K2NiF4-type Sr2SnO4 (I4/mmm, #139), biaxially strained by +2% in the (001) plane, cell otherwise fixed by DFT (r2SCAN) => average distance from each atom to its closest neighbor 2.169 Å, distance from oxygen to the closest atom in its first coordination shell 2.061 Å, maximum distance from O to its first-shell neighbors 2.072 Å
monoclinic Ni3Ru4 (C2/m, #12) by r2SCAN+rVV10 => DOS within ~0.2 eV of EF 1.064 states/eV per atom
monoclinic NbW3S5Se3 (Pm, #6) by PBE+D3(BJ) => cell parameter a 5.600 Å, unit-cell parameter b 3.234 Å, lattice parameter c 12.30 Å, density ρ 7.766 g/cm3, average distance from each atom to its closest neighbor 2.448 Å, cell angle beta (conventional cell) 90.60 deg
tetragonal HgGa2 (I4/mcm, #140), in the AuGa2 lattice by DFT (r2SCAN) => DOS within ~0.2 eV of EF 0.351 states/eV per atom
orthorhombic Ni2In2O5 (Cmc21, #36) by DFT (r2SCAN) => net magnetization 0.45 μ_B/atom
bronze-phase TiO2, under biaxial strain of +2.4% in the (010) plane by GLLB-SC => calculated min. direct gap 5.168 eV; vs measured: unstrained TiO2 (anatase, I41/amd): smallest direct gap 3.5 eV
Ga2B4N3P3 (Cm) by DFT (r2SCAN) (remark: doubtful: it includes the strain energy of another functional's geometry) => formation enthalpy -0.32 eV per atom
trigonal ordered Ga0.5Al0.5N (P3m1, #156) by DFT-LDA => calculated electronic band gap 3.15 eV
NiAs-type MoN (P63/mmc), -0.5% biaxial strain in the (0001) plane by DFT (PBEsol) => strain component in the direction normal to (0001) 0.305 %
cubic Laves phase Au2Pb, under biaxial strain of +3.6% in the (110) plane by DFT-LDA (remark: without LO-TO splitting) => highest optical phonon frequency at Γ 201 cm-1
monoclinic Cu2V4O11 (C2/m, #12) by DFT (PBE) => formation enthalpy -1.95 eV per atom
1T-PtSe2, under biaxial strain of -3% in the (0001) plane by PBE+D3(BJ) => mean atomic volume 19.5 Å³/atom; vs measured: unstrained PtSe2 (P-3m1): volume 20.18 Å³/atom (diffraction)
BaCa3O4 (C2/m) by DFT (PBEsol) => ⟨d⟩ from the Ba site to its 6 NNs 2.642 Å
trigonal GaAl4BN6 (P3m1, #156) by DFT (r2SCAN) => calculated electronic band gap 4.09 eV
FePdPt2 (P4/mmm), on the lattice of FePdNi2 by DFT-LDA => DOS within ~0.2 eV of EF 1.188 states/eV per atom, spin polarisation near the Fermi level -38.12 %, highest spin magnetic moment among all atomic sites 2.589 μ_B
thiospinel CuFeCr4S8 by DFT (PBEsol) (remark: not the ground state) => net magnetization 1.05 μ_B/atom; vs measured: Fe0.5Cu0.5Cr2S4 (alloy, F-43m): saturation moment per atom 0.4571 μB (4 K, SQUID magnetometry)
trigonal VSnS4 (P3m1, #156), ferromagnetically ordered by PBE+D3(BJ) => mean atomic volume 19.8 Å³/atom
trigonal ZrMoN2 (P-3m1, #164) by DFT (PBE) => DOS within ~0.2 eV of EF 0.336 states/eV per atom, ⟨vF⟩ 3.498 10⁵ m/s
tetragonal Sr2HfRuO6 (P4/mmm, #123) by HSEsol (remark: doubtful) => highest spin magnetic moment among all atomic sites 1.245 μ_B
orthorhombic K2CuSb (Cmcm, #63), under biaxial strain of +2% in the (001) plane by DFT (PBE) => mean atomic volume 34.2 Å³/atom
B2 TiZn (Pm-3m, #221) by DFT (PBEsol) (remark: without LO-TO splitting) => highest optical phonon frequency at Γ 233 cm-1
tetragonal HoFe2Sn2 (I4/mmm, #139), in the HoRu2Sn2 lattice by DFT (PBEsol) => net magnetization 1.60 μ_B/atom
trigonal InGa3Te2Se2 (P3m1, #156) by PBE+D3(BJ) => lowest optical phonon frequency at Γ (imaginary shown as negative) 20.04 cm-1
orthorhombic ordered SnS1.5Se0.5 (Ima2, #46), under biaxial strain of -1% in the (001) plane by DFT (r2SCAN) => calculated min. direct gap 1.081 eV